Computed values

Crystal & Symmetry & expt. & Functional & Remark & Result \\
\hline
antiperovskite Ca$_3$GeN & - & - & r2SCAN meta-GGA & - & net moment 0.11 μB per atom \\
Hf3 Ni2 Si4 V1 & Cm & - & r2SCAN meta-GGA & - & volume 14.8 Å³ per atom \\
antifluorite K$_2$Te & - & volume = 46.50 Å³/atom (diffraction) & r²SCAN+rVV10 & - & volume 44.6 Å³ per atom \\
Al3 Na4 O14 Si3 & P1 & - & r2SCAN meta-GGA & the magnetic order is undecided & largest atomic moment 0.36 μB; magnetisation 0.04 T \\